Calculated properties

## CaLiP (#189)
AM05 results
calculated smallest direct gap: 1.287 eV

## wurtzite MgO (#186), (10-10) in-plane biaxial strain of +2%
GW (G0W0 from PBE) results
calculated band gap: 5.46 eV
lab value: unstrained MgO (phase not stated): band gap = 7.8 eV (bulk value, approximate)

## Hf<sub>2</sub>N<sub>5</sub>Ti<sub>2</sub>V (#44)
DFT-LDA results
density of states within about 0.2 eV of the Fermi level: 0.519 states/eV per atom

## S<sub>3</sub>Se<sub>7</sub>Sn<sub>5</sub> (#8)
rev-vdW-DF2 results
calculated smallest direct gap: 0.530 eV

## PdNiSi2 (P4mm)
DFT-LDA results
density of states within about 0.2 eV of the Fermi level: 0.274 states/eV per atom
mean Fermi velocity: 6.543 10⁵ m/s

## Cd<sub>2</sub>S<sub>3</sub>Zn (#119)
Stillinger-Weber (force field) results
bulk modulus: 69 GPa

## H<sub>4</sub>KN<sub>2</sub>Na (#6)
GGA-PBE results
volume: 13.0 Å³ per atom

## AsNb<sub>2</sub>P (#44)
MACE-MPA-0 (machine-learned potential) results
volume: 16.5 Å³ per atom

## S<sub>2</sub>Zr, two-dimensional structure, uniaxial ε = -1.5% along the shortest lattice translation
PBE0@PBE results
calculated band gap: 2.71 eV

## Ag<sub>3</sub>PS<sub>4</sub> (#121)
BLYP+D3(BJ) results
volume: 21.7 Å³ per atom
lab value: Ag3PS4 (Pmn21): volume = 21.32 Å³/atom (diffraction)

## Nb3Te4 (P63/m), -3% uniaxial strain along [1-100]
r2SCAN meta-GGA results
volume: 26.1 Å³ per atom
lab value: unstrained Nb3Te4 (P63/m): volume = 25.69 Å³/atom (diffraction)

## CsP4F13 (I-4)
GGA-PBEsol results
remark: without LO-TO splitting
highest zone-center phonon: 815 cm⁻¹

## t-Se, P = 1.5 GPa
DFT-LDA results
calculated band gap: 0.20 eV
lab value: Se (hexagonal (grey, metallic), P3121) at ambient pressure: band gap = 1.79 eV (300 K)

## K3NaCuCl6 (R-3m)
r2SCAN meta-GGA results
magnetic moment: 0.09 μB per atom

## YSc6AlN8 (Pmm2)
MACE-MPA-0 (machine-learned potential) results
lowest optical phonon at the zone centre (negative if imaginary): -197.9 cm⁻¹

## Ge<sub>2</sub>Sc<sub>2</sub>Te<sub>5</sub> (#164), (0001) in-plane biaxial strain of +1.2%
rev-vdW-DF2 results
volume: 29.0 Å³ per atom

## GaN (#225), keeping the ScN lattice
WC results
remark: doubtful
density of states within about 0.2 eV of the Fermi level: 0.107 states/eV per atom

## AsF<sub>4</sub>N<sub>2</sub>P (#8)
PBE+D3(BJ) results
calculated smallest direct gap: 3.799 eV

## Br<sub>5</sub>Cr<sub>2</sub>I, two-dimensional structure, +2% in-plane biaxial strain
HSEsol results
remark: doubtful
ionization energy: 7.39 eV

## SnSi3C2Ge2 (P3m1), +1% biaxial strain in the (0001) plane
DFT-LDA results
lattice constant a: 3.603 Å
lattice constant c: 23.84 Å
density: 4.613 g/cm³
mean distance to the nearest neighbour: 2.070 Å
shortest distance from Ge to its first shell of neighbours: 2.286 Å
longest distance from Ge to its first shell of neighbours: 2.383 Å

## AlGaN<sub>2</sub> (#156), (0001) in-plane biaxial strain of -1%
GW (G0W0 from PBE) results
calculated band gap: 4.36 eV

## MnPd<sub>2</sub>Sb (#123), spins antiparallel between neighbouring (100) planes
GGA-PBE results
density of states within about 0.4 eV of the Fermi level: 0.596 states/eV per atom
largest spin moment on one atom: 3.978 μB
energy relative to the ferromagnetic start: -47.67 meV per Mn atom
lab value: MnPd2Sb (Fm-3m): ordered moment = 4.4 μB (for Mn, magnetic and neutron diffraction study)

## Ga2TeSe (P3m1)
PET-OMat-S (machine-learned potential) results
remark: doubtful: it includes the strain energy of another functional's geometry
energy relative to the P-6m2 order with 30% unlike pairs: 0.216 meV/atom

## L10 FeNi (#123)
EAM (force field) results
volume: 10.3 Å³ per atom
lab value: volume = 11.49 Å³/atom (diffraction)